Computed values

Formula; Symmetry; Case; Method; Computed Eg^dir [eV]; experiment
Tl4V2O7; P-3m1; +2% uniaxial strain along [1-100]; HSEsol; 3.447; -
hafnium tin sulfide HfSn2S6; C2/m; P = 3 GPa; HSE06@PBE; 1.540; -
rock-salt SrSe; -; +2.4% strain along [001], no Poisson relaxation; revPBE; 2.824; unstrained SrSe (Fm-3m): smallest direct gap = 4.47 eV (single crystal, optical spectra)
CuGaW2O8; P2; -1.2% uniaxial strain along [001]; r2SCAN; 0.729; -
ordered InSe0.5S0.5; P-6m2; -; SCAN; 0.732; -
ordered MoS1.5Se0.5; Cm; -; HSE06@PBE; 1.890; -
magnesium cadmium tin oxide MgCdSn2O6; R3; -1% equibiaxial strain in (0001); PBEsol+D3; 1.830; -
monoclinic AlNbO4; -; -; HSE06@PBE; 5.816; -